Cs6O2ICl (11-20) (P-6m2) (8.1 Å thick film) was studied in DFT (LDA), where its theoretical energy band gap equals 1.15 eV.

Bi2Sn6AuPd (001) (P2) (11.7 Å thick film) was studied in DFT-PBEsol, where its theoretical energy band gap equals 0.00 eV.

Within DFT-PBEsol, the (001) surface of rock-salt CaO (Fm-3m) (9.6 Å film) is found to have an electron affinity χ of 1.09 eV. As measured, CaO (Fm-3m) has an electron affinity of 0.8 eV (approximate).

Within DFT-PBE, a neutral Si-on-Cu antisite in stannite Cu2HgSiTe4 (I-42m) (32-atom cell) is found to have a mean outward relaxation of the nearest neighbours around the defect of 0.176 Å and a maximum host-atom displacement of 0.625 Å.

GaAlO3 (Cm) was studied in MACE-MPA-0 (machine-learned potential), where its enthalpy of formation equals -2.57 eV per atom.

Within DFT (LDA), the neutral Ta vacancy (V_{Ta}) in Ta2HfC3 (P-3m1) (vs. pure elements, 24 atoms/cell) (remark: doubtful: it includes the strain energy of another functional's geometry) is found to have an energy of formation of 6.27 eV.

Within PW91, a two-dimensional crystal of CdI2-type magnesium diiodide (4 monolayers) (remark: doubtful: the result may have an error that comes from the set-up or the analysis) is found to have an electron effective mass m* of 0.41 m_0.

Within DFT-r2SCAN, Ti2CaSrO6 (100) (I-42m) (5.5 Å thick film) is found to have an electron affinity χ of 2.30 eV.

Within DFT-PBE, a neutral Na-on-Au antisite in NaAu2 (Fd-3m) (24-atom cell, Na-rich) is found to have an energy of formation of -0.18 eV.

CoCu2 (I4/mmm) was studied in MEAM (force field), where its lowest zone-center optical phonon frequency (negative if imaginary) equals 146.8 cm-1.

tantalum(IV) selenide (C2/m) was studied in PBE+D3(BJ), where its enthalpy of formation equals -0.81 eV per atom.

NiLaBN (001) (P4/nmm) (7.5 Å thick film) was studied in DFT-PBEsol, where its γ_surf equals 1.01 J/m^2.

Within rev-vdW-DF2, tungsten mononitride (10-10) (P63mc) (10.1 Å thick film) is found to have a γ_surf of 1.51 J/m^2.

Within DFT-PBE, Pt substituting for Pd in Fe3CoPdNi (Amm2) (16.7% Pt) is found to have a near-Fermi-level density of states (DOS, window half-width ≈ 0.4 eV) of 0.926 states/eV per atom, a spin polarization near E_F of -54.33 %, a total magnetic moment per cell of 63.9 μ_B and a maximum site-projected spin moment of 2.856 μ_B.

A sheet of As3SbSe3Te3 was studied in DFT-HSE06 (remark: doubtful), where its electron affinity χ equals 4.58 eV.

B2 caesium hydride (110) (8.2 Å thick film) was studied in DFT-PBEsol, where its theoretical energy band gap equals 2.12 eV. In experiments on CsH (Fm-3m), the band gap is 4.4 eV (at zero pressure).

Within r2SCAN+rVV10, a Sb substitutional on Nb (Sb_{Nb}) (next to 4 S and 2 Se) in WNbSSe3 (Pmm2) (on 1 of 4 sublattice sites) is found to have a lattice parameter a of 3.399 Å, a b-axis lattice constant of 12.74 Å, a c of 5.942 Å, an average distance from the dopant site to its 6 nearest neighbors of 2.647 Å and a per-atom volume change ΔV/V_0 of 3.210 %.

Within SCAN, a neutral Li-on-Nb antisite (site 1 of 2) in NaLiNb2O6 (R3) (40-atom cell, from the pure elements) (remark: doubtful: it includes the strain energy of another functional's geometry) is found to have an energy of formation of 12.06 eV.

Within DFT-PBEsol, chalcopyrite lithium indium ditelluride (I-42d) is found to have a theoretical density of 4.831 g cm⁻³, a mean nearest-neighbour distance of 2.744 Å, a lattice parameter a of 6.416 Å, a c of 12.59 Å and a mean nearest-neighbour (NN) distance of lithium for a coordination number of 4 of 2.728 Å. When it is measured, the density is 4.87 g/cm³ (tetragonal) and a = 6.398, c = 12.46 Å (chalcopyrite).

Within HSE06@PBE, Zr2HfSe6 (R-3) is found to have a theoretical minimum direct band gap of 1.968 eV.

Within DFT-PBEsol, a Pd substitutional on Pt (Pd_{Pt}) in MnP-type platinum monosilicide (biaxial ε_∥ = -2% on (001), 12.5% Pd) is found to have a lattice parameter a of 5.473 Å, a b-axis lattice constant of 3.535 Å, a c of 6.032 Å, an average distance from the dopant site to its 10 nearest neighbors of 2.638 Å and a per-atom volume change ΔV/V_0 of -0.041 %.

B2 TiFe was studied in DFT-PBE, where its near-Fermi-level density of states (DOS, window half-width ≈ 0.4 eV) equals 0.403 states/eV per atom, its shear modulus (VRH average) equals 97.82 GPa, its Young's modulus E in the Hill approximation equals 251.7 GPa, its C11 equals 386.8 GPa, its C12 equals 101.5 GPa and its C44 equals 75.68 GPa. Measurements on it find a C11 of 310 GPa (B2 (CsCl type), ultrasonic resonance and velocity), a C12 of 86 GPa (B2 (CsCl type), ultrasonic resonance and velocity) and a C44 of 74.9 GPa (B2 (CsCl type), ultrasonic resonance and velocity).

NbTaO5 (Pmc21) was studied in DFT-PBEsol, where its mean nearest-neighbour (NN) distance of niobium for a coordination number of 5 equals 1.921 Å.

In3NPAs (P3m1) was studied in PET-MAD-S 1.6 (machine-learned potential), where its average volume per atom equals 22.9 Å³/atom.

InTi2C MAX phase (11-20) (4.7 Å thick film) was studied in DFT-PBE, where its theoretical energy band gap equals 0.00 eV. In the lab, bulk InTi2C (P63/mmc) shows a band gap of 0 eV (a metal, no gap).

Within DFT-PBEsol, MnFe (101) (P4/mmm) (15.8 Å thick film) (remark: doubtful) is found to have a near-Fermi-level density of states (DOS, window half-width ≈ 0.2 eV) of 1.390 states/eV per atom.

Within PET-OMat-S (machine-learned potential), CrZrHfN3 (I4mm) is found to have an average volume per atom of 11.1 Å³/atom.

Within PET-OMAD-S+D3(BJ) (machine-learned potential), Bi4Sb4Se3S3Te6 (Pm) is found to have a shear modulus (VRH average) of 22.18 GPa, a Young's modulus E in the Hill approximation of 57.67 GPa, a highest phonon frequency at q = 0 for the cell used in the calculation of 231.1 cm-1, a mixing enthalpy with respect to R3m Bi2Sb2S3Te3 and R3m Bi2Sb2Se3Te3 of 3.963 meV per atom and a ν_VRH of 0.300.

TiHfSr2O6 (Fm-3m) was studied in WC (remark: doubtful: it includes the strain energy of another functional's geometry), where its mixing enthalpy with respect to Pm-3m SrTiO3 and Pm-3m SrHfO3 equals 3.907 meV per atom.

Within DFT-r2SCAN, an As substitutional on C (As_{C}) (site 1 of 3) in Ti6C5N (C2/m) (on 1 of 15 sublattice sites) is found to have a near-Fermi-level density of states (DOS, window half-width ≈ 0.4 eV) of 0.213 states/eV per atom.

VMg2Br6 (P-31m) was studied in DFT-r2SCAN, where its lattice parameter a equals 6.620 Å and its c equals 6.019 Å.

Within PBE+D3(BJ), a two-dimensional crystal of ordered InSe0.5S0.5 (P3m1) (layer count 1) (remark: doubtful) is found to have a valence band maximum below the vacuum level of 6.28 eV.